DFT results

With PET-OMAD-S (machine-learned potential), we obtain for La2Y2PSbBi2 in P2/m, No. 10 a volume of 30.4 Å³ per atom.
When unstrained WO3 (P21/c) is measured, the volume is 13.24 Å³/atom (diffraction). With HSE06 hybrid DFT, we obtain for tungstia (WO3) in Pm-3m, No. 221 (under biaxial strain of +2.4% in the (111) plane) a volume of 13.8 Å³ per atom.
Calculations on Al4BAs5 in R3m, No. 160 with GFN1-xTB (tight binding) yield a volume of 20.0 Å³ per atom.
With PET-MAD-S 1.6 (machine-learned potential), we obtain for LiZrCu4 in F-43m, No. 216 (+1.5% shear, axes [110] and [001]) (remark: without LO-TO splitting) a highest zone-center phonon of 364 cm⁻¹.
Calculations on CuCdAlTe3 in Cm, No. 8 with r2SCAN meta-GGA (remark: without LO-TO splitting) yield a highest zone-center phonon of 323 cm⁻¹.
Calculations on InB3AsPSb2 in P1, No. 1 with DFT-LDA yield a volume of 17.8 Å³ per atom.
Calculations on 1T-tantalum disulphide (+1.2% [11-20] uniaxial strain) with DFT-LDA yield a density of states within about 0.2 eV of the Fermi level of 0.544 states/eV per atom and a mean Fermi velocity of 4.958 10⁵ m/s.
With DFT (PBEsol), we obtain for CdZn3O4 in P-43m, No. 215 a lowest optical phonon at the zone centre (negative if imaginary) of 94.39 cm⁻¹, a mean lattice thermal conductivity at 300 K of 16.69 W/(m K) and a mean lattice thermal conductivity at 300 K with a single isotope of each element of 17.87 W/(m K).